Computed values

Task: estimate the PBEsol result for Cu2HgSiSe2Te2 (Fmm2).
Answer: Debye characteristic temperature from elastic data 216.2 K

Task: estimate the PBEsol result for HfTa₂N (P4/nmm).
Answer: room-temperature resistivity 29.3 μΩ cm

Q: What does HSE06 give for SrCO3 (Ama2)?
A: The volume is 14.5 A^3/atom.
In experiments on SrCO3 (Pnma), the volume is 12.84 Å³/atom (diffraction).

Q: What does PBEsol give for YScAg2S4 (Cmm2)?
A: The effective mass of electrons is 1.16 m_e.

Q: What does PET-OMat-S (machine-learned potential) give for Be₂Cd₃S₃Te₂ (R3m)?
A: The lowest Γ-point phonon frequency excluding acoustic modes (imaginary reported as negative) is 29.63 cm-1.

Task: estimate the HSE06 result for ordered In₀.₅Al₀.₅N (Pmm2).
Answer: calculated minimum direct band gap 2.000 eV
Measurements on In0.5Al0.5N (alloy, wurtzite, P63mc) find an optical gap of 2.56 eV (film, sputtered on sapphire, degenerate n-type 10^20-10^21 cm-3, Burstein-Moss shifted).

Q: What does PBEsol give for LaZnSi (P6̄m2)?
A: The lowest Γ-point phonon frequency excluding acoustic modes (imaginary reported as negative) is 115.2 cm-1.

Q: What does PET-OMAD-S (machine-learned potential) give for distrontium germanide (Fm3̄m)?
A: The formation energy from the elements is -0.53 eV/atom.

Q: What does r2SCAN give for ordered Mg₀.₅Cd₀.₂₅Zn₀.₂₅O (I4̄2m)?
A: The hole eff. mass (directional harmonic avg.) is 0.847 m_e.

Q: What does MACE-MPA-0 (machine-learned potential) give for ZrPd2Ag (I4/mmm)?
A: The K0 is 152 GPa.

Q: What does LDA give for Y2ZnTiO6 (R-3)?
A: The volume is 11.1 A^3/atom.

Q: What does PBEsol give for MgPt₂In (I4/mmm) (remark: without LO-TO splitting)?
A: The highest phonon wavenumber at q = 0 (without LO–TO splitting) is 289 cm-1.

Q: What does SevenNet-0 (machine-learned potential) give for ScInSe₂O₆F₂ (Pm) (remark: doubtful: the cell is unstable against strain in DFT)?
A: The modulus of rigidity (Hill average) is 20.81 GPa, the VRH-averaged elastic modulus E is 56.68 GPa, the Poisson's ratio from the Hill-averaged bulk and shear moduli is 0.361, the isotropic aggregate VP is 4.837 km/s, the aggregate shear-wave velocity VS is 2.252 km/s and the Debye characteristic temperature from elastic data is 304.6 K.

Task: estimate the r2SCAN result for Nb₃VZn₂C₂ (P3m1).
Answer: calculated energy band gap 0.00 eV

Task: estimate the revTPSS result for Ta₂SiC (P6₃/mmc) (with the lattice vectors of Ta₂GaC).
Answer: mean density of states in a window of roughly ±0.2 eV centred on EF 0.493 states/eV per atom

Task: estimate the PBEsol result for MnPd₂Pb (Fm3̄m).
Answer: K0 131 GPa

Task: estimate the HSE06 result for InPO4 (Cmmm).
Answer: calculated minimum direct band gap 3.126 eV

Task: estimate the PBEsol result for Al₃NPAs (P3m1).
Answer: second-order elastic constant C44 37.29 GPa, Poisson's ratio from the Hill-averaged bulk and shear moduli 0.322, Vickers hardness (empirical model) 5.762 GPa, isotropic aggregate VP 6.777 km/s, aggregate shear-wave velocity VS 3.472 km/s and Debye characteristic temperature from elastic data 445.5 K

Q: What does PET-OMat-S (machine-learned potential) give for ordered Hg₀.₁₂₅Cd₀.₁₂₅Zn₀.₇₅Se (P4̄2m)?
A: The lowest Γ-point phonon frequency excluding acoustic modes (imaginary reported as negative) is 36.42 cm-1.

Q: What does LDA give for CuSiAsTe (R3m)?
A: The formation energy from the elements is 0.02 eV/atom.

Q: What does PBEsol give for ordered Mg₀.₂Zn₀.₈S₀.₄Se₀.₆ (R3m)?
A: The lowest Γ-point phonon frequency excluding acoustic modes (imaginary reported as negative) is 35.09 cm-1, the mean clamped-ion dielectric constant is 6.378, the orientationally averaged refractive index in the long-wavelength limit is 2.526 and the double refraction (ne − no) is -0.062.

Q: What does PBEsol give for In₂SnTe₃S₂ (P1)?
A: The mass density is 4.584 g/cc, the average distance from each atom to its closest neighbor is 2.599 Å, the cell length a is 6.815 Å, the unit cell dimension b is 7.089 Å, the c-axis length is 7.280 Å and the average distance between S and its 2 nearest neighbours is 2.495 Å.

Q: What does PBEsol give for KCaBN2 (I-4m2)?
A: The static k value is 13.9.

Q: What does GW (G₀W₀@r2SCAN) give for YScIn₂N₄ (R3̄m) (under 10 GPa pressure)?
A: The calculated minimum direct band gap is 3.314 eV.